First-principles data

Q: What does r2SCAN+rVV10 give for CrF6 (space group R-3) (remark: doubtful: two programs disagree under rev-vdW-DF2)?
A: The average volume per atom is 11.7 Å3/atom.

Q: What does PBEsol give for LaCr₂Si₂ (space group I4/mmm) (uniaxial strain ∥ [110]: +0.8%)?
A: The average volume per atom is 17.3 Å3/atom.

Q: What does r2SCAN give for Mg6Rh2Pt (space group P-3m1) (+1% biaxial strain in the (0001) plane)?
A: The power reflection coefficient at 589 nm is 54.45 %, the refractive index at a wavelength of 589 nm is 2.225, the imaginary refractive index (589 nm) is 3.023, the refractive index at a wavelength of 193 nm is 0.956 and the imaginary refractive index (193 nm) is 1.612.

Task: estimate the HSE06 result for Sr₅Ag (space group P4/mmm).
Answer: calculated band gap 0.00 eV

Task: estimate the PBEsol result for Ru₂PtNiAl₄ (space group P4mm).
Answer: stiffness matrix element C33 350.4 GPa, stiffness matrix element C44 107.2 GPa, Poisson's ratio (Voigt–Reuss–Hill average) 0.290, longitudinal acoustic velocity (polycrystalline average) 6.097 km s⁻¹, aggregate shear-wave velocity V_S 3.318 km s⁻¹ and Debye temperature (elastic) 467.4 K

Q: What does MVS give for CrPd₉Ag₂ (space group P4/mmm) (AFM, alternating (110) planes)?
A: The mean density of states in a window of roughly ±0.4 eV centred on E_F is 1.057 states/eV per atom and the largest atomic spin magnetic moment is 3.506 μ_B.

Q: What does PET-OMat-S (machine-learned potential) give for Li₄Ba₂SrCaP₄ (space group C2/m) (uniaxial strain ∥ [100]: -0.75%)?
A: The average volume per atom is 23.1 Å3/atom.

Task: estimate the HSE06 result for Mg3Se2Te (space group P3m1).
Answer: calculated min. direct gap 2.491 eV and hole eff. mass (directional harmonic avg.) 0.487 m_0

Q: What does BEEF-vdW give for In₂TeS₄ (space group C2/m)?
A: The average volume per atom is 29.7 Å3/atom.

Task: estimate the BEEF-vdW result for Rb2TaBr6 (space group Fm-3m).
Answer: formation energy -1.49 eV/atom

Q: What does PBEsol give for Bi₄Se₃ (space group R3̄m)?
A: The average volume per atom is 29.6 Å3/atom.
Measurements on Bi4Se3 (R-3m) find a volume of 30.08 Å³/atom (diffraction).

Q: What does HSE06+D3 give for Ga2Te2S3 (space group C2/m)?
A: The average volume per atom is 26.5 Å3/atom.

Q: What does r2SCAN give for Ti3Cu4SiGe (space group P-62c)?
A: The formation energy is -0.41 eV/atom.

Task: estimate the PBEsol result for FeMn3Pt3 (space group P1).
Answer: formation energy -0.14 eV/atom

Task: estimate the HSEsol result for C₃H₅N₉ (space group P1̄) (+1.5% (001) biaxial strain).
Answer: calculated min. direct gap 4.750 eV and hole eff. mass (directional harmonic avg.) 5.243 m_0

Q: What does LDA give for FeTaTe₃ (space group P2₁/m) (NM calculation)?
A: The mean density of states in a window of roughly ±0.2 eV centred on E_F is 0.765 states/eV per atom.